Task: estimate the GGA-PBEsol result for LuTiSi (P4/nmm).
Answer: net magnetic moment μ 0.00 μ_B/atom

Task: estimate the r²SCAN result for beta-HgB$_4$O$_7$.
Answer: atomic volume 8.2 Å³ per atom

Q: What does r²SCAN give for cubic CoAl$_3$O$_6$ (#206)?
A: The G is 139 GPa and the E is 351 GPa.

Q: What does r²SCAN+rVV10 give for reedmergnerite (NaSi$_3$BO$_8$)?
A: The atomic volume is 11.2 Å³ per atom.
Measurements on it find a volume of 11.33 Å³/atom (diffraction).

Task: estimate the r²SCAN result for tetragonal NbMn$_6$RuAs$_2$ (#99).
Answer: calculated density 7.55 g/cm3, ΔE vs. competing phases 40 meV per atom, atomization energy per atom 4.07 eV per atom and electronic DOS g(E$_F$) 0.56 per eV per atom

Q: What does r²SCAN give for triclinic ZnGa$_{19}$Nb$_4$PO$_{40}$ (#1)?
A: The E$_f$ is -2.18 eV per atom.

Task: estimate the r²SCAN result for cubic RbKW$_2$O$_6$ (#225).
Answer: G 140 GPa and E 348 GPa

Task: estimate the the study of adsorption in HSE06 (starting from r²SCAN's structures) result for the (001) surface plane of orthorhombic CsNb$_3$O$_8$ (#59).
Answer: E$_{ads}$ of OH (HSE06) 2.51 eV

Q: What does HSE06, as a correction to r²SCAN+rVV10 give for the (01-12) surface of NdCuO2 (R-3m) (against: GaAs) (remark: 4f levels left out)?
A: The ionization energy (HSE06) is 5.39 eV and the electron affinity (EA) from the HSE06 hybrid functional is 1.62 eV.

Task: estimate the r²SCAN+rVV10 result for KBiTe2 (R-3m).
Answer: net magnetic moment μ 0.00 μ_B/atom

Q: What does HSEsol give for triclinic La$_{12}$Mo$_{11}$ReON$_{35}$ (#1)?
A: The theoretical electronic band gap E$_g$ with SOC included is 1.15 eV, the calculated density is 5.98 g/cm3 and the ΔE vs. competing phases is 90 meV per atom.

Q: What does r²SCAN+rVV10 give for Li2CdSnS4 (C2/m)?
A: The atomic volume is 23.0 Å³ per atom.
Experiment gives Li2CdSnS4 (Pmn21) a volume of 22.48 Å³/atom (296 K, diffraction).

Task: estimate the r²SCAN+rVV10 result for CdBeSe2 (Cc).
Answer: net magnetic moment μ 0.00 μ_B/atom

Task: estimate the HSEsol result for rhombohedral BiSn$_{13}$PTe$_{13}$ (#146).
Answer: atomic volume 30.7 Å³ per atom

Task: estimate the HSE result for orthorhombic AgZnGaS$_3$ (#20).
Answer: theoretical smallest direct gap 2.40 eV, theoretical electronic band gap E$_g$ with SOC included 2.39 eV, calculated density 4.45 g/cm3 and ΔE vs. competing phases 13 meV per atom

Task: estimate the r²SCAN result for 2H-CuFeO$_2$ (#194).
Answer: maximum local magnetic moment 3.86 Bohr magnetons, volume magnetization μ$_{0M}$ 0.00 T and FM stabilisation energy against the most favourable competing order -36.4 meV per magnetic atom
Measurements on CuFeO2 (delafossite, rhombohedral, R-3m) find a saturation moment per atom of 1.25 μB (powder, in a saturating field, 8 K, pulsed-field magnetization). Measurements on CuFeO2 (R-3m) find an ordered moment of 4.4 μB (for Fe, by neutron diffraction).

Q: What does r²SCAN give for tetragonal Ti$_2$TcFe (#123)?
A: The B$_0$ is 161 GPa.

Q: What does r²SCAN give for the (011) surface plane of triclinic Cs$_2$PbTe$_2$ (#2)?
A: The specific surface energy is 0.10 J/m^2.

Task: estimate the PBE0 result for triclinic GdY$_7$Si$_8$O$_{28}$ (#1).
Answer: E$_f$ -3.37 eV per atom

Q: What does r²SCAN give for tetragonal Zr$_2$GeO$_2$S (#129)?
A: The G is 76 GPa and the E is 196 GPa.

Task: estimate the an estimate of Ce³⁺'s light (r²SCAN+U ΔSCF and a learned potential's force constants, scaled to measurement) result for triclinic LaAlI$_6$ (#2).
Answer: estimated E$_{em}$ (Ce³⁺, 5d→4f) 3.07 eV

Task: estimate the r²SCAN result for tetragonal AlTi$_4$N$_4$ (#87).
Answer: net magnetic moment μ 0.00 μ_B/atom

Q: What does HSE give for In2Al3As5 (Pmn21)?
A: The theoretical E$_{gap}$ is 1.29 eV.

Q: What does r²SCAN+U give for K4Sr4BiV3O16 (P1)?
A: The calculated density is 4.16 g/cm3 and the ΔE vs. competing phases is 35 meV per atom.